In2TeS4 in I4/m | PBEsol | C44: 8.06 GPa | Poisson's ratio (Hill): 0.210 | polycrystalline longitudinal sound velocity: 2.964 km/s | isotropic aggregate VS: 1.796 km/s | elastic Debye temperature θD: 201.1 K
monoclinic Ga2SbTeSe3 in Cm | PET-MAD-S 1.6 (machine-learned potential) | formation enthalpy: -0.4 eV per atom
rhombohedral Ga7P3As3Sb in R3m, +1.2% uniaxial strain parallel to [0001] | r2SCAN | ⟨ε⊥⟩: -0.203 %
cubic AuCrZr2 in Fm-3m, in the Zr2MoAu lattice | r2SCAN | density of electronic states g(E) within roughly 0.2 eV on either side of the Fermi level: 0.909 states/eV per atom | avg. Fermi velocity vF: 3.463 10⁵ m/s | spin polarization near the Fermi level: -16.79 % | largest atomic spin magnetic moment: 3.510 Bohr magnetons
lonsdaleite Ge, -2% uniaxial strain parallel to [1-100] | rSCAN | volume per atom: 23 A^3/atom [expt.: unstrained Ge (Fd-3m): volume = 22.63 Å³/atom (298 K, diffraction)]
CrB-type YSi in Cmcm, -1.5% (100) biaxial strain | PBEsol+SOC | density of electronic states g(E) within roughly 0.2 eV on either side of the Fermi level: 0.522 states/eV per atom | avg. Fermi velocity vF: 4.373 10⁵ m/s
cubic AuBa2Sb in Fm-3m | LDA | volume per atom: 32 A^3/atom
cubic In2Cu in Fm-3m | SevenNet-0 (machine-learned potential) | volume per atom: 22 A^3/atom
α-SnS in Pnma | PBEsol (remark: without LO-TO splitting) | maximum zone-center phonon frequency (no LO-TO splitting): 276 cm^-1
cubic Mg3GeN in Pm-3m | WC | density of electronic states g(E) within roughly 0.2 eV on either side of the Fermi level: 0.575 states/eV per atom
monoclinic Nb2Ca3O8 in C2/m | PBEsol | low-frequency dielectric constant: 18 [expt.: Nb2Ca3O8 (phase not stated): static permittivity = 38 (ceramic, at 5.9 GHz)]
AuSbO4 in I-4 | PBEsol (remark: without LO-TO splitting) | maximum zone-center phonon frequency (no LO-TO splitting): 705 cm^-1
tetragonal Pt2ScSi2 in I4/mmm | HISS | density of electronic states g(E) within roughly 0.2 eV on either side of the Fermi level: 0.320 states/eV per atom
rhombohedral BaGeO3 in R-3, +0.5% (11-20) biaxial strain | HISS | theoretical lowest direct bandgap: 6.228 eV
trigonal Fe2CaAs2 in P-3m1 | PBEsol (remark: not the ground state) | theoretical energy band gap: 0.0 eV
trigonal Pd2LaCaAs2 in P-3m1 | PBEsol | resistivity ρ at 300 K: 22 uOhm cm